Computed values

PbCdSe2 in No. 156 was studied in rev-vdW-DF2, where its hole mass (harmonic mean over directions) equals 0.737 m_e.
NbSiC2 in No. 8 was studied in DFT (LDA), where its mean distance from the Nb site to its first shell of neighbours equals 2.166 Å.
Within GLLB-SC, AlTaO4 in No. 109 (+3% biaxial strain in the (001) plane, other dimensions held) is found to have a computed smallest direct gap of 5.208 eV.
Within MACE-MPA-0 (machine-learned potential), ZrFe6Ge6 in No. 191 (+2.4% biaxial strain in the (11-20) plane, other dimensions held) is found to have an energy relative to the unstrained cell of 15.68 meV/atom and a mean in-plane stress, positive in tension of 7.112 GPa.
Within MACE-MPA-0+D3(BJ) (machine-learned potential), KAuS5 in No. 72 (remark: doubtful: it relaxed to a cell whose proportions differ from the given one's by over 8%) is found to have a volume of 24.8 Å³/atom. In experiments on it, the volume is 24.59 Å³/atom (diffraction).
Within DFT (r2SCAN), Sc2O3 in No. 60 is found to have a mean electron mass of 1.42 m_e.
ordered Hf0.5Ti0.5O2 in No. 125 (-2.4% biaxial strain in the (001) plane) was studied in DFT-PBEsol, where its strain normal to the (001) plane equals 1.375 %.
Within DFT-PBEsol, BeVMn in No. 40 (+1.5% biaxial strain in the (001) plane, other dimensions held) is found to have a computed band gap of 0.00 eV.
ordered Sn1.5Ge0.5C in No. 186 was studied in DFT (LDA), where its computed band gap equals 0.00 eV.
Within DFT-PBEsol, ordered ScGa0.5Al0.5O3 in No. 146 is found to have a static permittivity of 16.4.
Sr2ScVO6 in No. 123 was studied in DFT-PBEsol, where its volume equals 12.3 Å³/atom.
Within DFT (LDA), Hg2Mg4Se5Te in No. 156 (remark: doubtful: it includes the strain energy of another functional's geometry) is found to have an energy of formation of -0.85 eV/atom.
Within DFT (LDA), Mg2HfO4 in No. 74 is found to have a volume of 11.4 Å³/atom.
Within PBE0, In5AlP6 in Cm is found to have a computed band gap of 2.36 eV.
Within revTPSS, PdNiSn2 in No. 164 is found to have a density of states within about 0.2 eV of the Fermi level of 0.517 states/eV per atom and a mean Fermi velocity of 7.226 10⁵ m/s.
InGaTe2 in P4/ncc was studied in PET-MAD-S 1.6 (machine-learned potential) (remark: doubtful: it includes the strain energy of another functional's geometry), where its energy of formation equals -0.37 eV/atom.